Q: What does r2SCANh, of the electrons alone, at long wavelengths give for CuScS2 (space group P3m1, no. 156)?
A: The Δn is 0.008 and the optical refractive index is 2.840.

Q: What does HSE give for Na2PdC4 (space group P21/c)?
A: The calculated bandgap energy is 2.80 eV.

Q: What does r²SCAN give for BaCaTaN3 (space group Cc, no. 9)?
A: The G is 31 GPa and the elastic modulus (E) is 83 GPa.

Q: What does Boltzmann equation in r2SCAN+U give for Ni2SiO4 spinel (temperature: 300, grain: 20)?
A: The r2SCAN+U BTE mode-averaged phonon linewidth normalized by frequency at room temperature is 0.98 % and the relative contribution of phonon coherences to the lattice thermal conductivity at room temperature (BTE, r2SCAN+U) is 1.62 %.

Q: What does r²SCAN give for MgRhIn (space group P4_2/mmc, no. 131)?
A: The volume is 20.2 Å³ per atom.

Q: What does HSE give for TlLaSe2 (space group R-3m, no. 166)?
A: The calculated bandgap energy is 2.09 eV.

Task: estimate the r²SCAN result for a FeNiBe2(103) slab (space group P4/mmm, no. 123).
Answer: vacuum work function 4.76 eV

Task: estimate the r²SCAN result for Zr3TaNi2 (space group Fd-3m, no. 227).
Answer: magnetic moment 0.00 μB per atom

Q: What does r2SCAN+rVV10 give for InSi2P (space group Pca2_1, no. 29)?
A: The lowest Γ-point optical vibrational wavenumber is 56 cm-1, the maximum phonon frequency ω_max at Γ (with NAC) is 500 cm-1 and the dielectric factor 1/ε∞ − 1/ε0 in the Fröhlich coupling is 0.0105.

Q: What does r2SCAN+rVV10 give for a TlTe(311) slab (space group Fm-3m, no. 225)?
A: The vacuum work function is 5.13 eV.

Task: estimate the r²SCAN result for AuHgIn (space group R-3m, no. 166).
Answer: D_calc 11.96 g cm⁻³, energy above the lowest-energy combination of other phases 35 meV/atom, atomization energy per atom 2.25 eV/atom and density of states at the Fermi energy 0.38 per eV per atom

Q: What does r²SCAN give for In6Se7 (space group R-3m, no. 166)?
A: The volume is 25.9 Å³ per atom.
Experimentally, In6Se7 (P21) has a volume of 25.55 Å³/atom (diffraction).